Computed values

## Ru-Rh-Ni compound RuRhNi (space group I4mm)
DFT (PBEsol) results
formation energy from the elements: 0.08 eV/atom

## hafnium cobalt silicide HfCo₂Si (space group P4/mmm)
DFT (PBEsol) results
cell parameter a: 2.776 Å
lattice parameter c: 6.470 Å
D_calc: 10.80 g/cm³
average nearest-neighbor distance: 2.459 Å
shortest center-to-vertex distance in the Hf coordination polyhedron: 2.744 Å
distance from hafnium to the furthest atom in its first coordination sphere: 2.776 Å

## sodium samarium sulfide NaSmS₂ (space group P4/mmm), under biaxial strain of -0.8% in the (001) plane
PET-OMat-S (machine-learned potential) results
E(ε) − E(0): 1.250 meV per atom
average in-plane stress (σ_xx + σ_yy)/2 (tensile > 0): -1.085 GPa

## V₂SiO₂, isolated sheet
DFT (PBEsol) results
average nearest-neighbor distance: 1.904 Å
thickness t measured between outermost atomic centres: 6.202 Å
cell parameter a: 2.858 Å
average Si-site bond length (4 nearest neighbors): 2.540 Å

## orthorhombic LaInO3 (space group Pnma), +2% biaxial strain in the (001) plane
PET-MAD-S 1.6 (machine-learned potential) results
E(ε) − E(0): 7.367 meV per atom
average in-plane stress (σ_xx + σ_yy)/2 (tensile > 0): 4.117 GPa

## CaCO₃ (space group Pnma), under biaxial strain of +1.6% in the (001) plane
DFT (r2SCAN) results
remark: doubtful
directional harmonic mean hole mass ⟨1/m_h*⟩⁻¹: 2.803 mₑ

## strontium palladium oxide Sr₂PdO₃ (space group Immm), under biaxial strain of -0.75% in the (100) plane
MACE-MPA-0 (machine-learned potential) results
lowest ω_opt(Γ) (< 0 if imaginary): -93.19 1/cm

## Cr-Pt compound Cr₃Pt (space group P6₃/mmc)
DFT (r2SCAN) results
average volume per atom: 12.5 Å³ per atom
measured: Cr3Pt (Pm-3n): volume = 13.03 Å³/atom (diffraction)

## WTiSi2 (space group Pmc21), -1.5% uniaxial strain along [010]
DFT (r2SCAN) results
distance from tungsten to the furthest atom in its first coordination sphere: 2.599 Å
mean lateral strain ε_lat: 0.454 %

## SrCaHfTiO₆ (space group F4̄3m)
DFT (r2SCAN) results
average volume per atom: 12.7 Å³ per atom

## lead bismuth niobium oxide Pb₂BiNbO₆ (space group Pmm2)
rVV10 results
conduction-band effective mass: 0.52 mₑ

## Ga-Cu compound Ga₂Cu (space group P4/mmm)
WC results
density of states within about 0.2 eV of the Fermi energy: 0.355 states/eV per atom

## lead tin sulfide PbSnS₂ (space group P3m1)
rev-vdW-DF2 results
directional harmonic mean hole mass ⟨1/m_h*⟩⁻¹: 0.234 mₑ

## molybdenum tungsten aluminum nitride MoWAl₂N₄ (space group P3m1), uniaxial strain ∥ [0001]: +1.5%
DFT (PBE) results
density of states within about 0.4 eV of the Fermi energy: 0.575 states/eV per atom

## LuSc₃Ga₂Al₂O₁₂ (space group R3), under uniaxial strain of +2.4% in the [0001] direction, other dimensions fixed
SevenNet-0 (machine-learned potential) results
E(ε) − E(0): 4.254 meV per atom
uniaxial stress (+ tensile, − compressive): 5.278 GPa

## PbCaZrHfO₆ (space group F4̄3m)
DFT (PBEsol) results
remark: doubtful: it includes the strain energy of another functional's geometry
formation energy from the elements: -2.99 eV/atom